HSE06 predicts that Ga5Al3As8 (space group Amm2) has a ΔE_f of -0.5 eV atom⁻¹. rVV10 gives trigonal Hf2ZrSe4Te2 (space group P3m1) (under 1 GPa) an electronic DOS in a window of about ±0.2 eV centered on the Fermi energy of 0.231 states/eV per atom. LDA gives monoclinic LaAuSO2 (space group P2_1) (ε_biax = -3.6% in the (001) plane) a calculated minimum vertical band gap of 1.374 eV. r2SCAN+SOC predicts that tetragonal Ta8AlGaGe2 (space group P422) has a calculated band gap E_g of 0.0 eV. PBEsol gives trigonal GaSnSb (space group P-3m1) (ε_[1-100] = +1.5%, uniaxial) (remark: without LO-TO splitting) a top zone-centre optical mode of 237 cm⁻¹. HSE06 gives trigonal In2Al4P5Bi (space group P3m1) a calculated minimum vertical band gap of 0.517 eV. DSH predicts that monoclinic Rb2CaCd2O4 (space group C2/m) has a calculated minimum vertical band gap of 3.974 eV. r2SCAN+D3(BJ) predicts that IrSF (space group P3m1) (at 4 GPa) (remark: without LO-TO splitting) has a top zone-centre optical mode of 483 cm⁻¹. PBEsol gives sphalerite (ZnS) (ε_biax = +2% in the (110) plane) an atomic volume of 20 Å³ per atom. In experiments on unstrained ZnS (F-43m), the volume is 20.51 Å³/atom (diffraction). PET-OMat-S+D3(BJ) (machine-learned potential) predicts that rhombohedral Sb2Se2Te (space group R-3m) (ε_[0001] = -3%, uniaxial) has an energy difference ΔE with respect to the unstrained lattice of 1.840 meV per atom and an axial stress under uniaxial loading (tensile positive) of -0.725 GPa. r2SCAN+SOC gives tetragonal EuZn2GaSi (space group I4mm) a net magnetic moment μ of 1.4 μB per atom. MGGAC gives monoclinic Ti3N4 (space group C2/m) (at the lattice parameters of Hf3N4) a calculated minimum vertical band gap of 1.254 eV. r²SCAN gives double perovskite Ba2YSbO6 (space group Fm-3m) an atomic volume of 15 Å³ per atom. SCAN gives orthorhombic NiAs2 (space group Pnnm) (at the lattice parameters of NiP2) a calculated band gap E_g of 0.0 eV. In experiments on unstrained NiAs2 (β, rammelsbergite, marcasite type, Pnnm), the band gap is 0.05 eV (ceramic, approximate thermal gap from 400-500 K data, sintered sample, resistivity versus temperature). PET-OMat-S (machine-learned potential) predicts that trigonal InGaAlAs3 (space group P3m1) has a C44 of 29.12 GPa, a Poisson's ratio (Hill) of 0.258, a theoretical Vickers hardness (H_v, empirical model) of 4.927 GPa, a longitudinal wave speed c_L in a polycrystal of 4.607 km s⁻¹, a polycrystalline transverse sound velocity of 2.631 km s⁻¹ and a Debye temperature (elastic) of 295.3 K. PBEsol gives monoclinic RbK3Zn2Se4 (space group Cm) an average electronic part of the relative permittivity of 4.400 and a direction-averaged n(0) of 2.098. PBEsol predicts that hexagonal CaVB4 (space group P6/mmm) has a frequency of the lowest Γ-point optical mode (negative values denote imaginary frequencies) of 227.2 cm⁻¹, a ρ_ph(300 K) in the ab plane of 15.68 μΩ-cm, a 300 K lattice-scattering resistivity along c of 39.36 μΩ-cm, an e-ph coupling constant of 0.375 and a 300 K electron mean free path of 6.952 nm. HSE06 gives AuCuZn4 (space group C2/m) an electronic DOS in a window of about ±0.2 eV centered on the Fermi energy of 0.207 states/eV per atom. PET-OMAD-S (machine-learned potential) gives SiO2 (space group C2) an atomic volume of 17 Å³ per atom. Measurements on SiO2 (P3221) find a volume of 12.56 Å³/atom (298 K, diffraction). WC predicts that orthorhombic LuNbO4 (space group Cmcm) has a calculated band gap E_g of 4.2 eV. DSH predicts that Mg3ZnO4 (space group P-6m2) (-0.75% biaxial strain in the (0001) plane) has a calculated band gap E_g of 5.9 eV. PBEsol predicts that TiIrCu (space group Cmcm) (remark: without LO-TO splitting) has a top zone-centre optical mode of 288 cm⁻¹. MACE-MPA-0 (machine-learned potential) predicts that hexagonal LuAuSi (space group P6_3/mmc) (remark: without LO-TO splitting) has a top zone-centre optical mode of 290 cm⁻¹. LDA gives orthorhombic PbGeSi6 (space group Amm2) a calculated band gap E_g of 0.0 eV. HSE06 predicts that tetragonal Ru2Al3 (space group I4/mmm) (ε_[100] = +1%, uniaxial) has an atomic volume of 13 Å³ per atom. PBEsol predicts that rhombohedral In2Ga5P3Sb4 (space group R3m) has a ΔE_f of -0.2 eV atom⁻¹. r²SCAN gives trigonal KPtO6I (space group P312) (remark: without LO-TO splitting) a top zone-centre optical mode of 669 cm⁻¹. PET-MAD-S 1.6 (machine-learned potential) gives rhombohedral SnPb4Ge5 (space group R3m) a C44 of 16.80 GPa, a Poisson's ratio (Hill) of 0.320, a longitudinal wave speed c_L in a polycrystal of 3.221 km s⁻¹, a polycrystalline transverse sound velocity of 1.656 km s⁻¹ and a Debye temperature (elastic) of 174.6 K. r²SCAN predicts that cubic W3Co (space group Pm-3n) has a mass density of 17.21 g cm⁻³, a mean nearest-neighbour (NN) spacing of 2.523 Å, a cell parameter a of 4.902 Å and a mean W-site bond distance (CN = 14) of 2.848 Å. PET-OMat-S (machine-learned potential) gives hexagonal ZrRu3Si2 (space group P6/mmm) a frequency of the lowest Γ-point optical mode (negative values denote imaginary frequencies) of -78.16 cm⁻¹. HSE06 predicts that MgPd2Ga (space group Cmcm) has an electronic DOS in a window of about ±0.2 eV centered on the Fermi energy of 0.316 states/eV per atom. WC gives orthorhombic AgAl (space group Cmme) (remark: doubtful) an electronic DOS in a window of about ±0.2 eV centered on the Fermi energy of 0.270 states/eV per atom.